LaO2 in P-1 by PBEsol → volume 15.8 Å³ per atom
TaTi3V4Si4 in I4mm by r2SCAN → volume 14.4 Å³ per atom
Rb2YScS4 in P-3m1 by HSE06 → volume 25.8 Å³ per atom
Fe5Ni7 in C2/m by r2SCAN → volume 11.1 Å³ per atom
Ag3Cu in R-3m by EAM (force field) → volume 15.8 Å³ per atom
InGaGe2Te6 in P312 by HSE06+D3(BJ) → volume 28.8 Å³ per atom
zinc(II) oxide (ZnO) in I4/m by PBEsol → volume 14.1 Å³ per atom; vs observed: ZnO (P63mc): volume 11.90 Å³/atom (293 K, diffraction)
Ga4Se4TeS in Pmm2 by HSE06 → volume 28.6 Å³ per atom
CsClF6 in R-3 by SevenNet-l3i5 (machine-learned potential) → volume 18.8 Å³ per atom
Rh5Cu in P4/mmm by r²SCAN+rVV10+SOC → volume 13.3 Å³ per atom
AuNiSb in F-43m by r²SCAN+rVV10 → volume 18.0 Å³ per atom
MoZn3 in Pm-3m by PBEsol → volume 13.8 Å³ per atom